| formula | space group | theory | volume [Å³/atom] | lab value |
|---|---|---|---|---|
| manganese scandium vanadium oxide (MnScVO4) | P4_122, #91 | r²SCAN | 11.4 | - |
| scandium indium oxide (ScInO3) | R3c, #161 | HSE | 12.2 | - |
| nickel vanadium oxide (NiV2O4) | Imma, #74 | r²SCAN | 10.3 | - |
| yttrium indium nitride (Y7InN7) | P4/mmm, #123 | GGA-PBEsol | 15.0 | - |
| BaMg2Al2TiSi2O12 | C2 | r²SCAN | 12.2 | - |
| mercury titanium sulfide (HgTi2S4) | P2/m, #10 | r²SCAN | 25.4 | - |
| niobia (Nb2O5) | P4_12_12, #92 | r²SCAN | 14.0 | Nb2O5 (C2/c): volume 11.91 Å³/atom (diffraction) |
| Cs4Ge4Ta2O15 | R-3m, #166 | r²SCAN | 18.2 | - |
| lead titanium oxide (Pb4TiO6) | Cc, #9 | r²SCAN | 19.0 | - |
| yttrium gallium aluminum oxide (Y11Ga20AlO48) | C2, #5 | r2SCANh | 11.5 | - |
| thallium hafnium nitride (Tl2Hf7N6) | R-3m, #166 | r²SCAN | 14.2 | - |
| μ-phase Ta7Fe6 | - | r²SCAN | 14.8 | - |
| aluminum ruthenium oxide (Al3RuO6) | C2, #5 | r²SCAN | 9.0 | - |
| AcSc7In8F48 | R-3 | r2SCAN0 | 16.1 | - |
| Tm2V61C60H3 | C2/m, #12 | r²SCAN | 9.1 | - |
| Rb5LaBi4Te10 | C2/m | r2SCAN+rVV10 | 38.7 | - |
| RbHgI3 | Pnma | r2SCAN+rVV10 | 40.1 | - |
| CuVMo3S8 | P21/c | r²SCAN | 17.7 | - |
| YOsAl2 | Cmcm | r²SCAN | 19.2 | - |
| NaGe2N3 | Cmc2_1, #36 | r²SCAN | 12.2 | - |
| KGd2H2S2 | I4/mmm | r²SCAN | 18.6 | - |
| Hg8P2Se7 | P222_1, #17 | r²SCAN | 28.2 | - |
| lithium gadolinium magnesium nitride (LiGdMgN2) | P3m1, #156 | r²SCAN | 12.3 | - |
| Y3BeBS7 | P6_3, #173 | r²SCAN | 20.0 | - |
| Zr4PdCuGe4P2S2 | P-4m2, #115 | r²SCAN | 17.0 | - |
| Ni12Ga4C3 | Im-3m | r²SCAN | 10.6 | - |
| Ag2CdSnTe2Se2 | Fmm2, #42 | r2SCAN+rVV10 | 30.3 | - |
| CdI2-type zirconium(IV) selenide | - | optB86b-vdW | 25.1 | - |
| Cs2MgSiS4 | Fddd, #70 | HSE | 32.8 | - |
| SrLaPd2 intermetallic | Pmmn, #59 | r²SCAN | 26.6 | - |
| SrSnSe2 | P4/mmm | r2SCAN+rVV10 | 28.8 | - |
| BiGaHf2Ti4O16 | P2/c, #13 | r2SCAN+rVV10 | 10.7 | - |